Calculated properties

Crystal & Symmetry & System & Theory & Remark & Result & observed \\
\hline
Cs₂GeF₆ & Fm3̄m, No. 225 & - & PBE & - & cell volume per atom 21.5 A^3/atom & volume 20.18 Å³/atom (diffraction) \\
InAl2N2P & P3m1 & neutral P-on-N antisite (next to 1 Al), 24-atom cell, from the pure elements & PET-MAD-S 1.6 (machine-learned potential) & - & formation energy 2.06 eV & - \\
TiSiO₄ & Cmmm, No. 65 & - & PBE & - & cell length a 6.296 Å; b lattice parameter 6.360 Å; lattice parameter c 2.805 Å; ρ_calc 4.138 g/cm³; average nearest-neighbour interatomic distance 1.840 Å; shortest interatomic distance 1.820 Å & - \\
hexagonal MgCsCl₃ & - & (112̄0) facet, 7.4 Å film & PBEsol & doubtful: it includes the strain energy of another functional's geometry & surface energy per unit area 0.19 J/m^2 & - \\
NiGe & - & (001) thin film, about 9 Å thick, with Al for the outermost Ge & PBE & - & vacuum work function 4.01 eV & - \\
ZrHf₂S₆ & C2/m, No. 12 & isolated sheet, 2 layers & PBE+D3(BJ) & - & conduction band minimum below the vacuum level 5.28 eV & - \\
rucklidgeite (Bi₂PbTe₄) & - & isolated sheet, 1 layer & HSEsol & - & ionization potential (IP) 5.84 eV & - \\
SiGe & P3̄m1, No. 164 & Sb_Si center (next to 4 Si), 1 in 16 & r2SCAN & - & cell length a 3.942 Å; lattice parameter c 12.94 Å; avg. dopant–NN distance (4 neighbors) 2.592 Å; relative variation of the volume per atom 1.980 % & - \\
InB₂N₃ & - & V_N⁰ center in a sheet, 24-atom cell & LDA & doubtful & ionization potential (IP) 4.23 eV & - \\
ZnMg₅O₆ & Amm2, No. 38 & Li_Mg center (site 4 of 5), 5% Li & LDA & - & calculated largest eigenvalue gap in the neighborhood of the Fermi level 2.559 eV; calculated occupied-unoccupied gap 0.000 eV & - \\
Ge₅Si₂C₅ & Pm, No. 6 & V_C⁰ center (site 5 of 5), 24-atom cell & PBEsol & - & N(E) within ~0.4 eV of E_F 0.152 states/eV per atom & - \\
ZnMgO₂ & P3m1, No. 156 & V_Mg⁰ center, under -1% of biaxial strain in the (0001) plane, 36-atom cell, from the pure elements & MACE-MPA-0+D3(BJ) (machine-learned potential) & - & formation energy 7.04 eV & - \\
Sn₂Si₃Ge₅ & Cm, No. 8 & - & PBE & - & cell length a 7.155 Å; b lattice parameter 4.131 Å; lattice parameter c 17.11 Å & - \\
Co₃RhFe₄ & P4/mmm, No. 123 & V_Rh⁰ center, 32-atom cell & PBEsol & - & avg. 1NN radial relaxation around the defect (+ outward, − inward) -0.156 Å; largest host-atom relaxation distance 0.156 Å & - \\
Na2PdC2 & P-3m1 & under -1.2% of biaxial strain in the (0001) plane (on the ordered crystal's own axes) & PBEsol & - & cell length a 4.405 Å; lattice parameter c 5.226 Å & unstrained Na2PdC2 (P-3m1): a = 4.464 Å (powder diffraction) \\
PbSiGe₂ & R3m, No. 160 & - & PBEsol & - & cell volume per atom 26.0 A^3/atom & - \\
SnPbSSe & R3m, No. 160 & - & PBE0@PBE & doubtful: the gap is so narrow that the bands may be crossed or inverted & calculated band-gap energy 0.06 eV & - \\
AlB2-type YB₂ & P6/mmm, No. 191 & S_B center, 1 in 16 & PBEsol & doubtful & substitutional energy -1.13 eV & - \\
Si₃Ge₃N₈ & R3̄m, No. 166 & - & HSE06 & - & calculated band-gap energy 3.03 eV & - \\
SiGeO₄ & P6₃mc, No. 186 & - & PBEsol0 & doubtful: it includes the strain energy of another functional's geometry & ΔH_mix relative to SiO₂ (P63/mmc) and GeO₂ (P63/mmc) 3.014 meV atom⁻¹ & - \\
ZrHfCl₈ & P2, No. 3 & - & TASK & doubtful & hole effective mass (harmonic mean over directions) 2.376 m0 & - \\
VPBr & P6₃mc, No. 186 & isolated sheet, 2 layers & LDA & - & N(E) within ~0.2 eV of E_F 0.994 states/eV per atom; spin polarization near the Fermi level -6.88 %; largest local magnetic moment (spin contribution) 0.206 μ_B & - \\
Hf₂GeSiO₈ & I4̄, No. 82 & V_Hf⁰ center (site 1 of 2), 24-atom cell & PBE & - & total magnetization of the cell 4 μ_B; largest local magnetic moment (spin contribution) 0.608 μ_B & - \\
GaSc₃N₄ & I4/mmm, No. 139 & (100) facet, 11.2 Å film & LDA & doubtful: it includes the strain energy of another functional's geometry & surface energy per unit area 1.38 J/m^2 & - \\
TlCu₂Te₂ & I4/mmm, No. 139 & - & PBE & - & cell length a 4.028 Å; lattice parameter c 15.65 Å; ρ_calc 7.673 g/cm³; average nearest-neighbour interatomic distance 2.832 Å; shortest interatomic distance 2.639 Å & c = 15.21 Å (single crystal, single-crystal X-ray diffraction) \\
hexagonal diamond Si & P6₃/mmc, No. 194 & (101̄0) facet, 10.0 Å film, hydrogen-capped & revTPSS & - & ionization potential (IP) 4.64 eV & - \\
CdAuLi₂ & Fm3̄m, No. 225 & - & LDA & - & N(E) within ~0.4 eV of E_F 0.298 states/eV per atom & - \\
ZnCd₃Se₂Te₂ & P3m1, No. 156 & Cd_Se⁰ center (next to 3 Cd and 1 Zn), 32-atom cell & PBE & doubtful & calculated largest eigenvalue gap in the neighborhood of the Fermi level 0.280 eV; calculated occupied-unoccupied gap 0.280 eV & - \\
V₃NbTa₂N₆ & P31m, No. 157 & - & PET-MAD-S 1.6 (machine-learned potential) & - & cell volume per atom 11.8 A^3/atom & - \\
CoRuGeSi & - & (100) thin film, about 14 Å thick (on the ordered crystal's own axes), with Sn for the outermost Ge & r2SCAN & - & net magnetization 0.17 μB per atom & - \\
MoWTaAs₂P & Cm, No. 8 & - & PBE & - & cell volume per atom 16.3 A^3/atom & - \\
VScAs₂Cl₂ & Pm, No. 6 & isolated sheet, 2 layers & PBE+D3(BJ) & doubtful & cleavage energy 0.26 J/m^2 & - \\